First-principles data

## ordered Cd0.5Zn0.5Se (P-4m2)
DFT-PBEsol results
bulk modulus: 59 GPa

## ordered Sn0.25Ge0.25Si0.5O2 (P1), under biaxial strain of +3% in the (001) plane
DFT (r2SCAN) results
longest center-to-vertex distance in the Ge coordination polyhedron: 1.755 Å
perpendicular strain ε_⊥ along the (001) normal: -1.440 %

## wurtzite boron nitride, under biaxial strain of -2.25% in the (0001) plane
DFT (r2SCAN) results
remark: without LO-TO splitting
ω_max(Γ): 1173 cm⁻¹
experiment: unstrained BN (hexagonal, P63/mmc): highest zone-centre phonon 1370 cm⁻¹ (Lorentz oscillator parameters from literature infrared data)

## MgZn2Se3 (Imm2), +3% strain applied along the [001] axis
WC results
hole effective mass (harmonic mean over directions): 0.305 m_0
energy relative to the unstrained structure: 2.519 meV/atom
uniaxial stress σ (positive in tension): 1.149 GPa

## K5TeCl3 (P-62m)
PET-OMAD-S (machine-learned potential) results
single-crystal elastic constant C11: 14.02 GPa
single-crystal elastic constant C12: 15.43 GPa
single-crystal elastic constant C13: 3.37 GPa
single-crystal elastic constant C33: 15.22 GPa
single-crystal elastic constant C44: -0.55 GPa

## SbTe4 (P4/mcc)
PET-OMat-S (machine-learned potential) results
mean atomic volume: 34.1 Å³/atom

## rock-salt lead selenide (Fm-3m), uniaxially strained by +1.6% along [110], zero transverse strain
DFT (LDA) results
energy relative to the unstrained structure: 1.977 meV/atom
uniaxial stress σ (positive in tension): 1.500 GPa

## InAl2PAs2 (Imm2), +2.4% biaxial strain in the (010) plane, other dimensions held
GFN1-xTB (tight binding) results
energy relative to the unstrained structure: 11.61 meV/atom
avg. in-plane stress (+ = tension): 3.199 GPa

## ordered In0.25Ga0.25Al0.5Sb (Pm), -1.5% strain applied along the [001] axis
PET-OMAD-S (machine-learned potential) results
energy relative to the unstrained structure: 1.486 meV/atom
uniaxial stress σ (positive in tension): -1.052 GPa

## AgIn (P4/mmm)
DFT-PBE results
mean atomic volume: 21.3 Å³/atom

## CoCu (P4/mmm)
DFT-PBEsol results
mass density: 9.325 g/cm³
mean nearest-neighbour distance: 2.426 Å

## Bi2AlFeO6 (R3)
PBE+U results
remark: not the ground state
maximum local spin moment: 4.110 μB

## zinc-blende aluminum nitride
GW (G₀W₀@LDA) results
calculated band gap: 4.81 eV
experiment: band gap 5.34 eV (zincblende)

## SnGeSSe3 (P3m1)
GW (G₀W₀@PBE) results
calculated band gap: 0.62 eV

## Cs2RbTaO8 (I-42m), +2% biaxial strain in the (001) plane
DFT (LDA) results
remark: doubtful
hole effective mass (harmonic mean over directions): 5.397 m_0

## ordered Al0.2Ga0.8P0.6As0.4 (R3m)
PET-OMat-S (machine-learned potential) results
bulk modulus: 70 GPa

## InGa3AlNAs4 (Cm)
MACE-MPA-0 (machine-learned potential) results
bulk modulus: 69 GPa

## YN (yttrium nitride) (Fm-3m), fixed InN cell
DFT-PBE results
remark: doubtful
DOS near E_F (about ±0.2 eV): 0.022 states/eV per atom

## HfSiC2 (P63mc), under biaxial strain of -0.75% in the (0001) plane
PET-OMAD-S (machine-learned potential) results
mean atomic volume: 12.9 Å³/atom

## NiTiSb (F-43m)
PW91 results
mean atomic volume: 17.7 Å³/atom
experiment: volume 16.92 Å³/atom (diffraction)

## SnMgSe2 (P-6m2)
rev-vdW-DF2 results
mean atomic volume: 33.2 Å³/atom

## CsCl-type rhodium aluminide, at 12 gigapascals
rSCAN results
mean atomic volume: 12.7 Å³/atom

## ordered Hf0.5Ti0.5O2 (I-4m2), under biaxial strain of +2.4% in the (001) plane
DFT (r2SCAN) results
calculated band gap: 2.44 eV
experiment: Hf0.5Ti0.5O2 (orthorhombic, Pbcn): optical gap 3.42 eV (film, as deposited, indirect allowed transition, XPS Hf:Ti 0.48:0.52, optical absorption)

## Ga3AlO6 (Cm), -1.5% biaxial strain in the (001) plane
DFT-PBEsol results
energy relative to the unstrained structure: 5.261 meV/atom
avg. in-plane stress (+ = tension): -4.799 GPa

## PbZnTe2 (I4/mcm)
DFT (r2SCAN) results
formation enthalpy: -0.38 eV atom⁻¹

## ordered Hf0.75Ti0.25S2 (P-4m2)
vdW-DF-cx results
hole effective mass (harmonic mean over directions): 0.284 m_0

## MnAuAl4 (I422), +0.75% strain applied along the [001] axis
DFT-PBE results
average lateral strain: -0.267 %

## ordered SrZr0.5Ti0.5O3 (I4/m), under biaxial strain of +1.5% in the (110) plane
rigid-ion Morse (force field) results
mean atomic volume: 13.3 Å³/atom

## ordered PtGe0.25Si0.75 (Pm), -1% strain applied along the [010] axis
DFT-PBEsol results
mean atomic volume: 15.2 Å³/atom

## Ba2Hf2P3Br3 (P-6m2)
DFT-PBE results
formation enthalpy: -1.27 eV atom⁻¹

## InS (Fm-3m)
DFT-PBEsol results
bulk modulus: 68 GPa

## Ge2ZrTiO6 (Pmm2)
DFT (LDA) results
formation enthalpy: -2.50 eV atom⁻¹